Within DFT-PBEsol, Rb2Li2TeSe (No. 74) (+2% strain along the [001] axis, no transverse cell relaxation) (remark: without LO-TO splitting) is found to have an ω_max(Γ) of 337 1/cm.
Ba2Mg (No. 139) was studied in PET-MAD-S 1.6 (machine-learned potential) (remark: without LO-TO splitting), where its ω_max(Γ) equals 152 1/cm.
V2MoAl (P42/mmc) was studied in PET-OMAD-S (machine-learned potential) (remark: without LO-TO splitting), where its ω_max(Γ) equals 377 1/cm.
Within PET-MAD-S 1.6 (machine-learned potential), Sr2RuGa (No. 160) (+1.5% (0001) biaxial strain, out-of-plane dimension fixed) (remark: without LO-TO splitting) is found to have an ω_max(Γ) of 214 1/cm.
Cd2Zn3S4Se (No. 44) was studied in DFT (r2SCAN) (remark: without LO-TO splitting), where its ω_max(Γ) equals 315 1/cm.
Within DFT (r2SCAN), NiAl4Si (P4/mmm) (remark: doubtful; without LO-TO splitting) is found to have an ω_max(Γ) of 361 1/cm.
BP (No. 187) (under uniaxial strain of -1% in the [1-100] direction) was studied in r²SCAN+rVV10 (remark: without LO-TO splitting), where its ω_max(Γ) equals 1004 1/cm. When unstrained BP (zinc blende, F-43m) is measured, the highest zone-centre phonon is 794 cm⁻¹ (300 K, Raman scattering).
Within r²SCAN+D3(BJ), NaH2I (No. 11) (remark: without LO-TO splitting) is found to have an ω_max(Γ) of 4374 1/cm.
Within hybrid DFT (HSE06), SrAg2GaSn (No. 107) (remark: without LO-TO splitting) is found to have an ω_max(Γ) of 174 1/cm.
Within MACE-MPA-0 (machine-learned potential), Sr2GaO3H (No. 107) (remark: without LO-TO splitting) is found to have an ω_max(Γ) of 885 1/cm.
MgAg2SiTe4 (No. 121) (-1% equibiaxial strain in (100)) was studied in hybrid DFT (HSE06) (remark: without LO-TO splitting), where its ω_max(Γ) equals 364 1/cm.
Within SevenNet-l3i5 (machine-learned potential), CsIrSe2 (No. 166) (remark: without LO-TO splitting) is found to have an ω_max(Γ) of 184 1/cm.
Mn5Al2 (No. 166) was studied in SevenNet-0 (machine-learned potential) (remark: without LO-TO splitting), where its ω_max(Γ) equals 341 1/cm.
Within PET-OMat-S (machine-learned potential), D019 Fe3Sn (No. 194) (under uniaxial strain of -1% in the [1-100] direction) (remark: without LO-TO splitting) is found to have an ω_max(Γ) of 276 1/cm.
AgCuAl4 (No. 156) was studied in EAM (force field) (remark: without LO-TO splitting), where its ω_max(Γ) equals 297 1/cm.
Within PET-MAD-S 1.6+D3(BJ) (machine-learned potential), TiSn3S3Se5 (No. 156) (under uniaxial strain of +0.8% in the [1-100] direction) (remark: without LO-TO splitting) is found to have an ω_max(Γ) of 338 1/cm.
CdZn3Se4 (No. 160) was studied in PET-OMat-S (machine-learned potential) (remark: without LO-TO splitting), where its ω_max(Γ) equals 224 1/cm.
Within DFT (r2SCAN), Li2CdBr4 (No. 111) (remark: without LO-TO splitting) is found to have an ω_max(Γ) of 330 1/cm.
scheelite-type ScVO4 (I41/a) was studied in DFT-PBEsol (remark: without LO-TO splitting), where its ω_max(Γ) equals 822 1/cm. In the lab, it shows a highest zone-centre phonon of 826.1 cm⁻¹ (powder, Raman).
Within DFT-PBEsol, B3PAsSb (No. 8) (under uniaxial strain of +0.8% in the [100] direction) (remark: without LO-TO splitting) is found to have an ω_max(Γ) of 753 1/cm.
Sr2MgZn (No. 123) (+1.12% shear, axes [100] and [001]) was studied in PET-OMat-S (machine-learned potential) (remark: without LO-TO splitting), where its ω_max(Γ) equals 158 1/cm.
Within DFT-PBEsol, BeCdHgSe3 (No. 8) (remark: without LO-TO splitting) is found to have an ω_max(Γ) of 486 1/cm.
Within DFT-PBEsol, HfO2 (C2/m) (remark: doubtful: two programs disagree under PBEsol; without LO-TO splitting) is found to have an ω_max(Γ) of 779 1/cm. Experimentally, HfO2 (P21/c) has a highest zone-centre phonon of 773 cm⁻¹ (Raman scattering).
LuScCu2O2S2 (No. 99) was studied in hybrid DFT (HSE06) (remark: without LO-TO splitting), where its ω_max(Γ) equals 580 1/cm.
Within MACE-MPA-0 (machine-learned potential), In3Al2P3As2 (No. 44) (remark: without LO-TO splitting) is found to have an ω_max(Γ) of 387 1/cm.
ZnHg3Te4 (No. 160) was studied in DFT (r2SCAN) (remark: without LO-TO splitting), where its ω_max(Γ) equals 176 1/cm.
Mg2Cd3SeTe4 (No. 160) was studied in DFT (r2SCAN) (remark: without LO-TO splitting), where its ω_max(Γ) equals 301 1/cm.
Within DFT (r2SCAN), Sn3InO (No. 221) (+2% equibiaxial strain in (001)) (remark: without LO-TO splitting) is found to have an ω_max(Γ) of 73 1/cm.
Within hybrid DFT (HSE06), RhPdO2 (No. 166) (under uniaxial strain of -1% in the [11-20] direction) (remark: without LO-TO splitting) is found to have an ω_max(Γ) of 711 1/cm. Experimentally, unstrained RhPdO2 (delafossite, R-3m) has a highest zone-centre phonon of 664 cm⁻¹ (A1g, highest of Raman-active modes only, Raman scattering).
Ga3As2Sb (No. 8) was studied in DFT (r2SCAN) (remark: without LO-TO splitting), where its ω_max(Γ) equals 260 1/cm.
Within vdW-DF-C09, AuSn (No. 62) (remark: doubtful: it relaxed to a cell whose proportions differ from the given one's by over 8%; without LO-TO splitting) is found to have an ω_max(Γ) of 161 1/cm.
TiAg (No. 51) was studied in hybrid DFT (HSE06) (remark: without LO-TO splitting), where its ω_max(Γ) equals 217 1/cm.